Cs24Pr8BiSb15O48 (P3m1, no. 156) by r²SCAN (remark: 4f moments left out) → magnetic moment 0.00 μB per atom
CuInW2O8 (C2/c) by r²SCAN → volume 11.6 Å³ per atom; vs expt.: volume 11.68 Å³/atom (diffraction)
Y5Ag2Sb (I4/mcm), (001) surface by r2SCAN+rVV10 → surface energy 1.10 J/m²
antiperovskite Sr3SbN (Pm-3m) by HSE → calculated least direct gap 0.97 eV, calculated band gap with spin-orbit coupling 0.88 eV; vs expt.: optical gap 1.15 eV (at an unstated temperature, by diffuse reflectance, on a powder), band gap 1.15 eV (powder, diffuse reflectance)